First-principles data

At the PBE+U level, Gd<sub>2</sub>NiIn<sub>8</sub> in P4/mmm shows an E<sub>form</sub> of -0.34 eV atom⁻¹.
According to RPBE, potassium-intercalated graphite (KC<sub>8</sub>) has an E<sub>form</sub> of -0.13 eV atom⁻¹. In experiments on it, the formation enthalpy is -32.1 kJ/mol.
At the DFT-PBE level, GeSi<sub>3</sub>C<sub>4</sub> in Pm (remark: doubtful: it includes the strain energy of another functional's geometry) shows an E<sub>form</sub> of 0.64 eV atom⁻¹.
According to r²SCAN+rVV10, ZrSnS<sub>2</sub>Se<sub>2</sub> in Pm (remark: doubtful: it includes the strain energy of another functional's geometry) has an E<sub>form</sub> of -1.05 eV atom⁻¹.
According to DFT-PBEsol, Na<sub>2</sub>Ag<sub>2</sub>SeTe in P4mm has an E<sub>form</sub> of -0.55 eV atom⁻¹.
At the revTPSS level, Tl<sub>2</sub>Ga<sub>2</sub>S<sub>3</sub>Se in P3m1 (remark: doubtful: it includes the strain energy of another functional's geometry) shows an E<sub>form</sub> of -0.30 eV atom⁻¹.
At the DFT-r2SCAN level, Cd3ZnO4 in P-6m2 shows an E<sub>form</sub> of -1.24 eV atom⁻¹.
According to SevenNet-l3i5 (machine-learned potential), In<sub>2</sub>BAlN<sub>4</sub> in Cm has an E<sub>form</sub> of -0.27 eV atom⁻¹.
According to PBE+U, Li<sub>2</sub>FeSi<sub>2</sub>O<sub>6</sub> in C2/c has an E<sub>form</sub> of -2.72 eV atom⁻¹.
At the DFT (LDA) level, rock-salt InN in Fm-3m (started as rocksalt) shows an E<sub>form</sub> of -0.20 eV atom⁻¹. Measurements on InN (P63mc) find a formation enthalpy of -0.104 eV/atom (298 K).
At the DFT-PBE level, beta-Si3N4 in P63/m (started as P63) shows an E<sub>form</sub> of -1.10 eV atom⁻¹. Experiment gives Si3N4 (P63/m) a formation enthalpy of -828 kJ/mol (powder, 298.15 K, fluorine combustion calorimetry).
According to SevenNet-0 (machine-learned potential), LaYSc2O6 in R32 has an E<sub>form</sub> of -3.51 eV atom⁻¹.
At the DFT-PBE level, ZrOSe in I-4m2 (remark: doubtful: it includes the strain energy of another functional's geometry) shows an E<sub>form</sub> of -1.62 eV atom⁻¹.
According to LAK, Th<sub>2</sub>AsPTe<sub>2</sub> in P-4m2 (remark: doubtful: it includes the strain energy of another functional's geometry) has an E<sub>form</sub> of -1.23 eV atom⁻¹.
At the PET-OMat-S (machine-learned potential) level, HfZr<sub>2</sub>In in Fm-3m shows an E<sub>form</sub> of -0.05 eV atom⁻¹.
At the MACE-MPA-0 (machine-learned potential) level, WAsBr in P3m1 (remark: doubtful: it includes the strain energy of another functional's geometry) shows an E<sub>form</sub> of 0.15 eV atom⁻¹.